Simulation summary

r2SCAN run on AsAuSe2Y4 [P2/m] finished: E_f = -1.71 eV atom⁻¹
HSE06 run on Se6Sn5 [C2/m] (remark: doubtful: it includes the strain energy of another functional's geometry) finished: E_f = -0.37 eV atom⁻¹
LDA run on ZrTi3Se6Te2 [P3m1] (remark: doubtful: it includes the strain energy of another functional's geometry) finished: E_f = -1.11 eV atom⁻¹
PBEsol run on MgSe4V2 [C2/m] finished: density of states within about 0.2 eV of the Fermi energy = 0.502 states/eV per atom
r2SCAN+rVV10 run on Mo3S5Se [R3] finished: average volume per atom = 19.1 Å3/atom
PBEsol run on ordered HfGe0.75Sn0.25 [Cmm2] (remark: doubtful: it relaxed to a cell whose proportions differ from the given one's by over 8%) finished: E_f = -0.41 eV atom⁻¹
r2SCAN+D3(BJ) run on LiRbSe [P4/nmm], +1.2% uniaxial strain parallel to [100] finished: average volume per atom = 26.0 Å3/atom
r2SCAN run on Au3Zr [Pmmn] finished: θD from elastic constants = 226.0 K
WC run on Cd3HgSe5Sn [R3m] (remark: doubtful: it includes the strain energy of another functional's geometry) finished: E_f = -0.46 eV atom⁻¹
r2SCAN+D3(BJ) run on C3H7NO2 [P-1], at a pressure of 2 GPa (remark: doubtful: two programs disagree under rVV10) finished: average electron effective mass = 2.87 mₑ
PBEsol+DMFT run on PrRhNiSnSb [P4/nmm] (remark: 4f levels left out) finished: computed E_gap = 0.00 eV
r2SCAN run on CdSnTe2 [P4/mmm] finished: bulk modulus B = 49 GPa
HSEsol run on Nb5Ge3 [I4/mcm] finished: density of states within about 0.4 eV of the Fermi energy = 0.340 states/eV per atom
rVV10 run on carbon diselenide [R-3c] finished: computed E_gap = 1.82 eV
r2SCAN run on MnNb4 [C2/m] finished: mean distance between the manganese site and the 14 closest atoms = 2.938 Å
PET-OMat-S (machine-learned potential) run on NbPt3 [Pm-3m] finished: softest optical mode frequency at q = 0 (negative if unstable) = 93.78 cm^-1
PBEsol run on Al2As5B2In [C2], Cm ordering, 53% unlike pairs finished: average volume per atom = 19.6 Å3/atom
PET-OMat-S+D3(BJ) (machine-learned potential) run on silica [P1], +2% uniaxial strain parallel to [100] finished: ΔE vs. the undeformed cell = 2.228 meV per atom, stress along the uniaxial loading direction (positive for tension) = 2.127 GPa
AFQMC run on I2Sr2Te [R-3m] finished: cohesion energy = 3.694 eV atom⁻¹
WC run on AgSbH6 [P4/mmm], P4/mmm order with 33% unlike pairs (remark: doubtful: it includes the strain energy of another functional's geometry) finished: energy relative to the Fm-3m ordering = 64.67 meV per atom
HSE06 run on CaO6Y2Zr [R3] finished: computed E_gap = 6.29 eV
HSE06 run on BaCu2F2PbSe2 [P4mm] finished: computed E_gap = 2.04 eV
r2SCAN run on ZnGeTe2 [P4/mmm] finished: density of states within about 0.2 eV of the Fermi energy = 0.259 states/eV per atom, average Fermi velocity = 5.430 10⁵ m/s
PET-MAD-S 1.6 (machine-learned potential) run on Hf3N5Ta2 [C2/m], (001) biaxial strain, ε = +3.6% finished: average volume per atom = 11.8 Å3/atom
PBEsol run on AgF4Li3Sr4Te4 [I-42m], -3% uniaxial strain parallel to [110] finished: average volume per atom = 21.2 Å3/atom
r2SCAN+rVV10 run on C7GeSi4 [Amm2] finished: average volume per atom = 13.7 Å3/atom
MACE-MPA-0 (machine-learned potential) run on UCoGe [P63/mmc] finished: E_f = -0.31 eV atom⁻¹
PET-OMAD-S (machine-learned potential) run on LaPRh [P6_3/mmc] finished: average volume per atom = 20.0 Å3/atom
PBEsol run on Cu2NaTe4V [P-42m] finished: average volume per atom = 31.5 Å3/atom
vdW-DF run on antimony [Im-3m] finished: average volume per atom = 30.1 Å3/atom; vs experiment: Sb (R-3m): volume = 30.20 Å³/atom (diffraction)
optB88-vdW run on carbon dioxide [P4_2/mnm] finished: Hill-averaged shear modulus GH = 4.52 GPa, VRH Young's modulus = 11.89 GPa, elastic tensor component C11 = 11.37 GPa, elastic tensor component C12 = 9.74 GPa, elastic tensor component C13 = 9.67 GPa; vs experiment: CO2 (solid, Pa-3): Young's modulus = 13.12 GPa (80 K)
WC run on 2H-AgInO2 (remark: doubtful: the gap is so narrow that the bands may be inverted) finished: hole effective mass (harmonic mean over directions) = 1.205 mₑ